Computed values

formula & space group & case & measured & theory & remark & calculated band gap [eV] \\
\hline
ordered In$_{0.75}$Ga$_{0.25}$Se$_{0.5}$S$_{0.5}$ & P3m1, #156 & (0001) biaxial strain, ε = +3% & - & PBE+D3(BJ) & - & 0.3 \\
LiPt$_2$Sn & P6$_3$/mmc, #194 & ε$_{biax}$ = +1.5% in the (0001) plane, all other strains zero & - & SCAN & - & 0.0 \\
Ga$_2$AlP$_3$ & I$\bar{4}$m2, #119 & at a pressure of 2 GPa & - & PBE0@PBE & - & 2.9 \\
w-InN & - & under uniaxial strain of +2.4% in the [0001] direction & unstrained InN (P63mc): band gap = 0.68 eV (300 K, direct) & mBJ & - & 0.7 \\
TaWCo$_4$ & F$\bar{4}$3m, #216 & spin-paired calculation & - & DFT-LDA & - & 0.0 \\
Ge3Sn3Si2 & Cm & at 3 GPa & - & GGA-PBE & - & 0.0 \\
GaSb-I & - & - & band gap = 0.81 eV (zincblende, 4 K) & HSE06 hybrid DFT & - & 0.7 \\
PbGa$_2$O$_4$ & Cc, #9 & (001) biaxial strain, ε = -1.5% & - & PBE0@PBE & - & 5.5 \\
ordered Mg$_{0.75}$Hg$_{0.25}$O & Cmmm, #65 & (100) biaxial strain, ε = -0.75% & - & GGA-PBE & - & 0.7 \\
SnSSe & C2/m, #12 & - & SnSSe (alloy, P-3m1): band gap = 1.59 eV (nanostructure, diffuse reflectance) & PBE+D3 & - & 0.7 \\
ordered Sr$_{0.5}$Ca$_{0.5}$ZrO$_3$ & P4/mmm, #123 & - & - & HSE06@PBE & - & 5.2 \\
WV$_3$S$_4$Te$_4$ & P3m1, #156 & - & - & rVV10 & - & 0.0 \\
Li$_2$MnSiO$_4$ & Fmm2, #42 & - & - & PBE0 & - & 5.0 \\
YGaN2 & P3m1 & - & - & HSE06 hybrid DFT & - & 2.1 \\
Li$_2$NbOsN$_6$ & R$\bar{3}$, #148 & constrained to the Li$_2$NbOsO$_6$ lattice & - & WC & - & 0.0 \\
InAuSb$_2$ & P3m1, #156 & constrained to the InGaSb$_2$ lattice & - & HSEsol & - & 0.0 \\
19H-SiC & P3m1, #156 & (10$\bar{1}$0) biaxial strain, ε = +0.5% & unstrained SiC (4H polytype, P63mc): band gap = 3.26 eV & HSE06@PBE & - & 2.8 \\
Nb$_5$CN$_4$ & R$\bar{3}$m, #166 & at a pressure of 20 GPa & - & r2SCAN meta-GGA & - & 0.0 \\
W$_3$O & P$\bar{3}$1c, #163 & - & - & GGA-PBEsol & - & 0.0 \\
GeSi$_2$O$_6$ & C2, #5 & (001) biaxial strain, ε = +3% & - & HSE06@PBE & - & 6.6 \\
ordered In$_{0.5}$Ga$_{0.5}$AlO$_3$ & R3, #146 & - & - & revPBE & - & 2.9 \\
Cd$_3$In$_2$Ge$_3$C$_2$ & P$\bar{6}$m2, #187 & at a pressure of 3 GPa & - & GGA-PBEsol & - & 0.0 \\
NaGe$_3$P$_3$ & Pmc2$_1$, #26 & - & band gap = 2.06 eV (powder, diffuse reflectance) & HSE06@PBE & - & 1.6 \\
ordered W$_{0.75}$Mo$_{0.25}$O$_3$ & P4, #75 & - & - & DFT-LDA & - & 0.4 \\
Mg$_4$Zn$_3$O$_7$ & R$\bar{3}$m, #166 & uniaxial ε_[1$\bar{1}$00] = +3%, ε$_⊥$ = 0 & - & GGA-PBEsol & - & 1.8 \\
Cu$_2$CoSnS$_4$ & C2, #5 & constrained to the Cu$_2$CoSnSe$_4$ lattice & - & GGA-PBE & doubtful: the gap is so narrow that the bands may be crossed or inverted & 0.0 \\
pyrochlore-type La$_2$Zr$_2$O$_7$ & - & - & - & HSE06 hybrid DFT & - & 5.6 \\
ordered Cd$_{0.375}$Zn$_{0.625}$O & Amm2, #38 & constrained to the Mg$_3$Zn$_5$O$_8$ lattice & - & DFT-LDA & - & 0.2 \\
GaAlO3 & Imma & at 9 GPa & GaAlO3 (alloy, R-3c): band gap = 6.45 eV (film, XPS energy-loss onset) & PBE0@PBE & - & 5.1 \\
MgSO & R3m, #160 & (0001) biaxial strain, ε = +0.8% & - & r2SCAN+rVV10 & - & 0.0 \\
VN & P4/nmm, #129 & at a pressure of 2 GPa & VN (NaCl type, Fm-3m) at ambient pressure: band gap = 0 eV (a metal, no gap) & vdW-DF-cx & - & 0.0 \\
RuIn3 & P42/mnm & -3% uniaxial strain along [001] & - & r2SCAN meta-GGA & - & 0.3 \\